Zr2Si2Te4Se3 in P-1 by the study of doping limits (r2SCAN+rVV10, against HSE06's band edges) => E_CBM − E_pin for n-type doping -1.58 eV
ThAs2 in P2_1/m by DFT-r2SCAN => calculated bandgap energy 0.0 eV
WIr7 in Fm-3m by DFT-r2SCAN => magnetization M 0.0 μB per atom
Y2TeO6 in P212121 by DFT-HSE06 => calculated smallest direct gap 5.30 eV, calculated band gap including spin-orbit coupling 5.26 eV
Hf11WN16 in P-4 by DFT-HSE06 => magnetization M 0.0 μB per atom
YbCo2Si2 in I4/mmm by DFT-r2SCAN => average formation energy E_f for a vacancy set 2.50 eV
RbHoCdSe3 in Cmcm by r2SCAN+rVV10 => incompressibility 28 GPa
BaNiO3 in R32 by r2SCAN+U => V/N 13 Å^3/atom; vs experimental value: BaNiO3 (P63mc): volume = 13.20 Å³/atom (diffraction)